Calculated properties

[r²SCAN+U] sarcopside ferrous phosphate (remark: the magnetic order is undecided): maximum magnetic moment on an individual atom = 3.49 μ_B, μ_0M_s = 0.31 T, lowest energy among non-FM spin configurations, referenced to FM = -9 meV per magnetic atom
[r²SCAN+U] V2Ga4O9 [C2/m]: maximum magnetic moment on an individual atom = 1.52 μ_B, μ_0M_s = 0.00 T, lowest energy among non-FM spin configurations, referenced to FM = -12 meV per magnetic atom
[DFT-r2SCAN] Fe6Ga5 [C2/m]: maximum magnetic moment on an individual atom = 2.74 μ_B, μ_0M_s = 1.20 T, magnitude of the spin polarization at the Fermi level = 42 %, lowest energy among non-FM spin configurations, referenced to FM = 83 meV per magnetic atom
[DFT-HSE06] Sc3VO6 [R-3]: maximum magnetic moment on an individual atom = 1.55 μ_B, μ_0M_s = 0.20 T, lowest energy among non-FM spin configurations, referenced to FM = 3 meV per magnetic atom
[r²SCAN+rVV10] Ir5Fe [Cmmm]: maximum magnetic moment on an individual atom = 3.16 μ_B, μ_0M_s = 0.00 T, magnitude of the spin polarization at the Fermi level = 0.00 %, lowest energy among non-FM spin configurations, referenced to FM = -106 meV per magnetic atom
[r²SCAN+U] cobalt orthosilicate [Imma]: maximum magnetic moment on an individual atom = 2.62 μ_B, μ_0M_s = 0.00 T, lowest energy among non-FM spin configurations, referenced to FM = -11 meV per magnetic atom [measured: Co2SiO4 (olivine, Pnma): ordered moment 3.3 μB (for Co, neutron diffraction)]
[r²SCAN+U] CaMoO3 [Pnma]: maximum magnetic moment on an individual atom = 1.02 μ_B, μ_0M_s = 0.00 T, lowest energy among non-FM spin configurations, referenced to FM = -62.4 meV per magnetic atom
[DFT-r2SCAN] Co2Fe2Ge [R-3m]: maximum magnetic moment on an individual atom = 3.02 μ_B, μ_0M_s = 1.65 T, magnitude of the spin polarization at the Fermi level = 23 %, lowest energy among non-FM spin configurations, referenced to FM = 121 meV per magnetic atom
[DFT-r2SCAN] Au2La4O [I4/mmm]: maximum magnetic moment on an individual atom = 0.02 μ_B, μ_0M_s = 0.01 T, magnitude of the spin polarization at the Fermi level = 8 %
[DFT-r2SCAN] Na4VO4 [P-1]: maximum magnetic moment on an individual atom = 0.68 μ_B, μ_0M_s = 0.00 T, lowest energy among non-FM spin configurations, referenced to FM = -2 meV per magnetic atom
[DFT-r2SCAN] orthorhombic SRO: maximum magnetic moment on an individual atom = 1.13 μ_B, μ_0M_s = 0.38 T, magnitude of the spin polarization at the Fermi level = 100 %, lowest energy among non-FM spin configurations, referenced to FM = 81 meV per magnetic atom [measured: ordered moment 1.4 μB (for Ru, at a low temperature, by neutron diffraction, on a powder), saturation magnetisation 0.25 T (orthorhombic, 0 K)]
[DFT-r2SCAN] Al3Mn [P42/mnm]: maximum magnetic moment on an individual atom = 1.95 μ_B, μ_0M_s = 0.00 T, magnitude of the spin polarization at the Fermi level = 0.00 %, lowest energy among non-FM spin configurations, referenced to FM = -39 meV per magnetic atom
[DFT-r2SCAN] AlPt4Fe3 [Pmmm]: maximum magnetic moment on an individual atom = 3.29 μ_B, μ_0M_s = 1.11 T, magnitude of the spin polarization at the Fermi level = 57 %, lowest energy among non-FM spin configurations, referenced to FM = 21 meV per magnetic atom
[DFT-r2SCAN] FeNi9Ga2 [P4/mmm]: maximum magnetic moment on an individual atom = 3.19 μ_B, μ_0M_s = 0.64 T, magnitude of the spin polarization at the Fermi level = 47 %, lowest energy among non-FM spin configurations, referenced to FM = 13.9 meV per magnetic atom
[r²SCAN+U] Cu5O2(PO4)2 [P-1]: maximum magnetic moment on an individual atom = 0.70 μ_B, μ_0M_s = 0.00 T, lowest energy among non-FM spin configurations, referenced to FM = -16 meV per magnetic atom
[DFT-r2SCAN] FeGe [P4/mmm]: maximum magnetic moment on an individual atom = 1.90 μ_B, μ_0M_s = 0.00 T, magnitude of the spin polarization at the Fermi level = 0.00 %, lowest energy among non-FM spin configurations, referenced to FM = -180 meV per magnetic atom [measured: FeGe (cubic B20, P213): saturation moment per atom 0.5 μB; FeGe (hexagonal, P6/mmm): ordered moment 1.67 μB (for Fe, 4.2 K)]